Computed values

TaSbO5 (space group I4mm, #107) / RPBE (remark: doubtful: it includes the strain energy of another functional's geometry) / ΔHf: -1.78 eV/atom
LiZn (space group P4/mmm, #123) / LDA / lowest optical-branch frequency at the BZ center (negative for an imaginary mode): 373.2 1/cm
gamma-Ge3N4 (space group Fd-3m) / PBEsol (remark: without LO-TO splitting) / highest optical phonon frequency at Γ: 826 1/cm [expt.: highest zone-centre phonon 856 cm⁻¹ (powder, Raman spectroscopy)]
W3Fe (space group R-3m, #166) / PET-OMat-S (machine-learned potential) / cell volume per atom: 15.2 Å3/atom
LiAgSn2 (space group P-3m1, #164), at 1 gigapascals / revTPSS / density of states N(E) averaged over approximately EF ± 0.2 eV: 0.377 states/eV per atom / mean Fermi speed: 9.820 10⁵ m/s
GeSSe, isolated sheet, +1.2% in-plane uniaxial strain perpendicular to the shortest lattice vector / r²SCAN (remark: doubtful) / ionization potential (IP): 5.97 eV
TlTiOSe (space group Pmm2, #25) / PBEsol / ΔHf: -1.29 eV/atom
NbGa3 (space group I4/mmm, #139) / PBE (remark: without LO-TO splitting) / highest optical phonon frequency at Γ: 240 1/cm
ZrNI (space group R-3m), -1% biaxial strain in the (0001) plane / rev-vdW-DF2 / calculated lowest direct bandgap: 1.749 eV
Zn3S2Te (space group I-4m2, #119) / WC / cell volume per atom: 22.4 Å3/atom
tetragonal rutile SnO2 / RPBE / elastic stiffness coefficient c33: 365.7 GPa / elastic stiffness coefficient c44: 83.32 GPa / Voigt-Reuss-Hill Poisson ratio ν_VRH: 0.279 [expt.: C33 449.6 GPa (cassiterite (rutile structure), 298 K), C44 103.1 GPa (cassiterite (rutile structure), 298 K), Poisson's ratio 0.291 (polycrystal, 293 K)]
KFeCr2O8 (space group C2/m), -1% biaxial strain in the (001) plane / PBE (remark: doubtful) / average electron effective mass: 1.09 m0
Hf2ZrTiO8 (space group Pm, #6) / B3LYP / calculated band-gap energy: 4.89 eV
wurtzite MgTe (space group P63mc), +1% uniaxial strain along [1-100] / r2SCAN+rVV10 / orientationally averaged effective hole mass (harmonic average): 0.500 m0 / E_strained − E_unstrained: 0.375 meV atom⁻¹ / uniaxial normal stress (compression negative): 0.369 GPa
thiospinel Co3S4 / WC / density of states N(E) averaged over approximately EF ± 0.4 eV: 0.673 states/eV per atom
B20 CoSi (space group P213, #198) / SevenNet-0 (machine-learned potential) / cell volume per atom: 10.9 Å3/atom
Cs2O (space group R-3m, #166), +3% axial strain in the [1-100] direction / PBE / cell volume per atom: 39.8 Å3/atom [expt.: unstrained Cs2O (R-3m): volume 33.10 Å³/atom (diffraction)]
Mo2Cr (space group P-3m1) / PBEsol / cell volume per atom: 14.4 Å3/atom
LuYAl2O6 (space group I-42m, #121) / PBEsol (remark: without LO-TO splitting) / highest optical phonon frequency at Γ: 802 1/cm
ScHf2Nb (space group Pmm2, #25) / MACE-MPA-0 (machine-learned potential) / ΔHf: 0.08 eV/atom
W2MoSi6 (space group C222, #21), at 5 gigapascals / LDA / cell volume per atom: 12.8 Å3/atom
TaWSe4 (space group C2/m, #12), +3% equibiaxial strain in (100) / optB88-vdW / calculated band-gap energy: 0.00 eV
Hf3ZrS8 (space group C2/m, #12), +3% equibiaxial strain in (100) / HSE06@PBE / calculated band-gap energy: 1.83 eV
RuNi2Si6 (space group P-3m1, #164) / revPBE (remark: doubtful: it includes the strain energy of another functional's geometry) / ΔHf: -0.31 eV/atom
FeCoB (space group Amm2, #38), +1.5% axial strain in the [100] direction / PBE / cell volume per atom: 8.9 Å3/atom
Cd4Si3GeN8 (space group P1, #1), lattice parameters set to Zn4Si3GeN8 values / PBE0@PBE / calculated lowest direct bandgap: 4.530 eV
MgCdGa4O8 (space group F-43m, #216), -1% equibiaxial strain in (001) / PBE (remark: without LO-TO splitting) / highest optical phonon frequency at Γ: 714 1/cm
WMoSe4, isolated sheet / MACE-MPA-0 (machine-learned potential) (remark: without LO-TO splitting) / highest optical phonon frequency at Γ: 316 1/cm
anatase-type ZrO2 / RPBE / calculated lowest direct bandgap: 4.109 eV [expt.: ZrO2 (monoclinic, P21/c): smallest direct gap 5.3 eV (electron energy loss spectroscopy)]
ZrSiO4 (space group F-43m, #216) / PBEsol / average electron effective mass: 0.67 m0
CuBiSCl2 (space group Cmcm, #63) / r2SCAN+D3(BJ) / cell volume per atom: 21.3 Å3/atom [expt.: volume 21.81 Å³/atom (diffraction)]
NaFeSn2O6 (space group C2/c, #15), -0.8% equibiaxial strain in (001) / r²SCAN (remark: not the ground state; doubtful) / orientationally averaged effective hole mass (harmonic average): 2.126 m0